DFT results

At the WC level, the (1 1 0) surface of tetragonal YVO4 (yttrium vanadate) (I4_1/amd) (thickness t = 10.1 Å) shows an ionization potential of 7.34 eV. Experiment gives Ga2O3 (R-3c) a band gap of 5.1 eV (α, corundum). At the rSCAN level, α-gallium sesquioxide (R-3c) shows a theoretical band gap of 3.42 eV. According to PET-OMat-S+D3(BJ) (machine-learned potential), W2Se3Te (Pmc21) has a volume of 21.3 Å³ per atom. According to HSEsol, the (11-20) surface of trigonal AlBN2 (P3m1) (thickness t = 5.7 Å) has a theoretical smallest direct gap of 3.583 eV. In the lab, Fe0.5Ni0.5 (alloy, Fm-3m) shows a saturation moment per atom of 1.65 μB (magnetisation). At the DFT-PBEsol level, tetrataenite (NiFe) shows a net moment of 1.61 μB per atom. According to DFT-PBE, the (100) surface of TiNbO4 (I-4m2) (7.9 Å film) has a surface energy of 0.55 J/m². According to DFT-PBE, Zr2CN (P4/mmm) has a density of states within about 0.4 eV of the Fermi level of 0.239 states/eV per atom. Experimentally, AlSb (F-43m) has a volume of 28.86 Å³/atom (diffraction). At the MACE-MPA-0 (machine-learned potential) level, wurtzite aluminium antimonide (P6_3mc) shows a volume of 29.9 Å³ per atom.